Simulation summary

monoclinic ordered GeSe0.5Te0.5(010) slab (space group Cm, No. 8), 10.1 Å film by HSE06 => average nearest-neighbor distance ⟨dNN⟩ 2.575 Å, slab thickness between the outermost nuclei 8.232 Å, minimum distance between any two atoms 2.383 Å
orthorhombic Bi2OS2 (space group Cmme, No. 67) by DD-r2SCANH => calculated largest spacing between adjacent energy levels near the Fermi level 1.352 eV, calculated energy separation between the highest filled and lowest empty states 1.352 eV [measured: Bi2OS2 (tetragonal layered, CeOBiS2 type, P4/nmm): band gap 0.99 eV (powder, diffuse reflectance)]
enargite (Cu3AsS4), Mg-for-As substitution, 25% Mg by r2SCAN => calculated energy separation between the highest filled and lowest empty states 0.000 eV
geikielite (magnesium titanate) (space group R-3, No. 148), Hf-for-Mg substitution, 1 in 8 by DD-r2SCANH => calculated largest spacing between adjacent energy levels near the Fermi level 4.259 eV, calculated energy separation between the highest filled and lowest empty states 1.004 eV, total magnetic moment per cell 2 μ_B, maximum local spin moment 0.316 μ_B [measured: undoped MgTiO3 (R-3): band gap 3.7 eV (298 K)]